DFT results

YCuSnSe2S [#9], +2.4% (100) biaxial strain by B3LYP => theoretical lowest direct band-gap energy E_dir 2.601 eV
ordered Sc0.4In0.2Al0.4N [#166], -3.6% (0001) biaxial strain by TASK => theoretical lowest direct band-gap energy E_dir 2.193 eV
Mg6SO3Se2 [#1], +1% (100) biaxial strain by hybrid DFT (HSE06) => theoretical lowest direct band-gap energy E_dir 2.743 eV
ordered Mg0.5Zn0.5Te [#115], +1.5% equibiaxial strain in (100), other strain components zero by TASK => theoretical lowest direct band-gap energy E_dir 2.858 eV
CdZnSe2 [P3m1] by HISS => theoretical lowest direct band-gap energy E_dir 2.067 eV; vs experiment: CdZnSe2 (alloy, F-43m): band gap = 2.1 eV (experimental value quoted from Adachi's 2009 compilation)
ScGe2InSeS4 [Cm] by M05 => theoretical lowest direct band-gap energy E_dir 2.349 eV
Ga4NP2As [#121], under +1.8% shear between [110] and [001] by DD-r2SCANH => theoretical lowest direct band-gap energy E_dir 1.559 eV
MgCd3S4 [C2/m] by DFT-PBEsol => theoretical lowest direct band-gap energy E_dir 0.682 eV
ordered Rb0.5K0.5AgSe [#99] by TM => theoretical lowest direct band-gap energy E_dir 0.586 eV
CdAl4P4Se [#160] by optB86b-vdW => theoretical lowest direct band-gap energy E_dir 2.055 eV
Ba2MgS2Cl2 [#139] by r2SCAN+rVV10+SOC => theoretical lowest direct band-gap energy E_dir 3.350 eV
CaOsRuO6 [#149], in the SrOsRuO6 lattice by evGW0@r2SCAN => theoretical lowest direct band-gap energy E_dir 0.468 eV
Sr3CaBr8 [I4/mmm], -1.5% uniaxial strain along [001] by hybrid DFT (HSE06) => theoretical lowest direct band-gap energy E_dir 5.128 eV, energy difference ΔE with respect to the unstrained lattice 1.420 meV per atom, uniaxial stress (+ tensile, − compressive) -0.926 GPa
scheelite SrWO4, +1.6% axial strain along [110] at fixed cross-section by SCAN0 => theoretical lowest direct band-gap energy E_dir 7.087 eV
LaLu3O6 [Pmn21], +2% biaxial strain in the (100) plane, other dimensions held by r2SCANh => theoretical lowest direct band-gap energy E_dir 3.854 eV
MgAg2SnS4 [P-42m] by DD-r2SCANH => theoretical lowest direct band-gap energy E_dir 1.737 eV
RbAu3S2 [#164], in the CsAu3S2 lattice by r2SCAN+D3(BJ) => theoretical lowest direct band-gap energy E_dir 2.844 eV
ZrNH [#216] by TASK => theoretical lowest direct band-gap energy E_dir 2.721 eV
SrYScTe4 [#10], +2.4% equibiaxial strain in (001), other strain components zero by GW (G0W0@r2SCAN) => theoretical lowest direct band-gap energy E_dir 1.894 eV
ordered In0.25Al0.75P0.75As0.25 [#156], in the GaAl3P3As lattice by DFT (r2SCAN) => theoretical lowest direct band-gap energy E_dir 2.197 eV
YInF4 [#15] by DFT (r2SCAN) => theoretical lowest direct band-gap energy E_dir 3.100 eV
Mg2AgInSe4 [#121], +0.75% (100) biaxial strain by hybrid DFT (HSE06) => theoretical lowest direct band-gap energy E_dir 2.132 eV, energy difference ΔE with respect to the unstrained lattice 0.421 meV per atom, mean biaxial stress (tension positive) 0.328 GPa
LiCuGa2Se4 [#121], ε_[100] = +1%, uniaxial by AM05 => theoretical lowest direct band-gap energy E_dir 0.534 eV
B8 MgTe, under +3% shear between [1-100] and [11-20] by DFT-PBEsol => theoretical lowest direct band-gap energy E_dir 1.952 eV; vs experiment: unstrained MgTe (zincblende, F-43m): band gap = 3.4 eV (direct, low temperature)